Calculated properties

crystal	space group	case	method	mean atomic volume [A^3/atom]	expt.
RuRh2Pt	I-4m2	-	PET-OMat-S (machine-learned potential)	14.3	-
Rb2CsP	Fm-3m	-	SG4	36.1	-
Y3AlC	Pm-3m	-	r2SCAN-L	23.0	-
Ti3Ir2NiAl3	P-62m	-	optB88-vdW	15.0	-
ZnMgGeS4	I-4	-	PBEsol+D3(BJ)	20.3	-
Sn6S2SeTe3	C2/m	-	GGA-PBEsol	27.6	-
gamma-P3N5	-	under 16 GPa pressure	PET-OMat-S (machine-learned potential)	8.6	P3N5 (Imm2) at ambient pressure: volume = 9.25 Å³/atom (diffraction)
HfGe2Si3N8	R-3m	-	PET-OMat-S+D3(BJ) (machine-learned potential)	9.7	-
Zn2SnPbTe4	C2/m	-	DFT-LDA	26.4	-
Bi2ZnCaBa	Cmc21	+1% (001) biaxial strain	GGA-PBEsol	32.4	-
KNa2VO4	I-42m	-	r2SCAN+D3(BJ)	14.6	-
CaGaH5	P21	+1% biaxial strain in the (001) plane	HSE06 hybrid DFT	10.8	-
CaSr3S4	Cmmm	-	optB88-vdW	26.6	-
NiAlGe	F-43m	at 4 GPa	GGA-PBEsol	14.1	-
NiSn4	Fmmm	-	r2SCAN meta-GGA	23.6	-
GeBi4Te7	P-3m1	-1% (0001) biaxial strain	rVV10	34.5	-
ZrK2O3	Cmmm	-	HSE06 hybrid DFT	16.1	ZrK2O3 (Pnma): volume = 18.20 Å³/atom (diffraction)
PdMo4	Fmmm	-	PET-OMat-S (machine-learned potential)	15.6	-
AlGa3N4	I-42m	-1.2% (001) biaxial strain	PET-MAD-S 1.6 (machine-learned potential)	11.0	-
HgZn4SSe4	R3m	-	Stillinger-Weber (force field)	23.2	-
GaInZnSe4	I-4	-	PET-OMAD-S (machine-learned potential)	24.9	-
NbWS4	P2/m	-	r2SCAN+rVV10	18.6	-
Al4InP4As	R3m	-	PET-MAD-S 1.6+D3(BJ) (machine-learned potential)	21.7	-
In2SnSe4	R-3m	-	DFT-LDA	24.6	-